## tetragonal Pb2OF2 in P4_2/nmc
HSE06 results
calculated direct gap Eg^dir: 4.09 eV

## monoclinic ZrTeO4 in P2_1/c
r²SCAN+rVV10 results
calculated direct gap Eg^dir: 3.33 eV

## yellow TlI
HSE06 results
calculated direct gap Eg^dir: 2.62 eV
measured: band gap 2.87 eV (single crystal, 2 K, polarised reflectance)

## monoclinic Ca3Mg2Sb2Te2 in C2/c
HSE06 results
calculated direct gap Eg^dir: 1.72 eV

## orthorhombic La2TiTeS4 in Pnma
HSE06 results
calculated direct gap Eg^dir: 1.92 eV

## Sr2GdAlO5 in Fmmm
r2SCAN results
calculated direct gap Eg^dir: 3.81 eV

## perovskite CaHfS3
HSE06 results
calculated direct gap Eg^dir: 2.34 eV

## orthorhombic BaNiO2 in Cmcm
HSE06 results
calculated direct gap Eg^dir: 2.68 eV

## rhombohedral AuAcO2 in R-3m
HSE06 results
calculated direct gap Eg^dir: 3.57 eV

## hexagonal NeWS2 in P-6m2
HSE06 results
calculated direct gap Eg^dir: 2.32 eV

## tetragonal Rb3Cd2Br2F5 in I4/mmm
HSE06 results
calculated direct gap Eg^dir: 4.49 eV

## tetragonal CaBeF4 in I4_1/a
r²SCAN+rVV10 results
calculated direct gap Eg^dir: 9.07 eV

## γ-Na2MoO4
r2SCAN results
calculated direct gap Eg^dir: 4.59 eV
measured: Na2MoO4 (Fd-3m): optical gap 4.57 eV (absorption edge from [F(R)hv]^2 plot, UV-Vis diffuse reflectance)

## triclinic BaAg4S3 in P1
r²SCAN+rVV10 results
calculated direct gap Eg^dir: 1.35 eV

## orthorhombic ordered BeTe0.5Se0.5 in Pna2_1
HSE06 results
calculated direct gap Eg^dir: 3.44 eV
crystal density: 4.76 g/cc
E_hull (compound itself excluded from the hull): 30 meV atom⁻¹

## tetragonal KVN2 in P4/nmm
r2SCAN results
calculated direct gap Eg^dir: 0.13 eV

## tetragonal Li2ZnO2 in P4_2/nmc
HSE06 results
calculated direct gap Eg^dir: 4.28 eV

## half-Heusler LuNiBi in F-43m
HSE06 results
calculated direct gap Eg^dir: 0.87 eV

## rock-salt CaSe
HSE06 results
calculated direct gap Eg^dir: 4.03 eV
calculated SOC-corrected band gap: 2.85 eV
measured: smallest direct gap 4.9 eV (NaCl type, single crystal, 2 K, direct gap at X point), band gap 3.85 eV (NaCl structure, 2 K, indirect, X-Gamma)

## AlHF2 in C2/c
HSE06 results
calculated direct gap Eg^dir: 7.56 eV

## tetragonal Sr4NTe2F in P4mm
HSE06 results
calculated direct gap Eg^dir: 1.49 eV

## trigonal MgCd5As2Cl6 in P-3m1
HSE06 results
calculated direct gap Eg^dir: 2.82 eV

## orthorhombic TlBeAsS3 in Cmce
HSE06 results
calculated direct gap Eg^dir: 2.26 eV

## KNaZn2P2 in P-3m1
HSE06 results
calculated direct gap Eg^dir: 1.91 eV